{"formula": "Bi2SbSe4", "sg": "Imma", "xc": "DFT-HSE06", "remark": "without LO-TO splitting", "highest zone-center phonon frequency [cm-1]": 170}
{"formula": "PdSi (palladium monosilicide)", "sg": "P63/mmc", "case": "at 3 GPa", "xc": "revTPSS", "density of states within about 0.2 eV of the Fermi level [states/eV per atom]": 0.372, "mean Fermi velocity [10⁵ m/s]": 8.399, "enthalpy relative to the Pnma structure [meV/atom]": 207.2}
{"formula": "Sr2Pd4As3", "sg": "I-4m2", "case": "at 6 GPa", "xc": "DFT-r2SCAN", "volume [Å³/atom]": 19.7}
{"formula": "C5H8N4O4", "sg": "Cc", "case": "at 6 GPa", "measured": "C5H8N4O4 (Cc): a = 16.047, b = 5.028, c = 10.388 Å (single crystal, 100 K, single-crystal X-ray diffraction, on the paper's own axes)", "xc": "r²SCAN+D3(BJ)", "lattice constant a [Å]": 15.69, "lattice constant b [Å]": 4.576, "lattice constant c [Å]": 9.293, "density [g/cm³]": 1.965, "mean distance to the nearest neighbour [Å]": 1.116, "shortest distance from N to its first shell of neighbours [Å]": 1.009}
{"formula": "C26H26S2", "sg": "P-1", "case": "at 2 GPa", "xc": "r²SCAN+D3(BJ)", "longest distance from C to its first shell of neighbours [Å]": 1.494, "change in volume [%]": -11.47}
{"formula": "Au4In3Sb3", "sg": "P3m1", "xc": "DFT-PBEsol", "volume [Å³/atom]": 23.6}
{"formula": "Y2Co4Si3P", "sg": "P4mm", "case": "+2% uniaxial strain along [110], other dimensions held", "xc": "DFT-r2SCAN", "net magnetic moment [μB/atom]": 0.17}
{"formula": "CH2Br2", "sg": "C2/c", "xc": "r²SCANh", "calculated band gap [eV]": 5.28}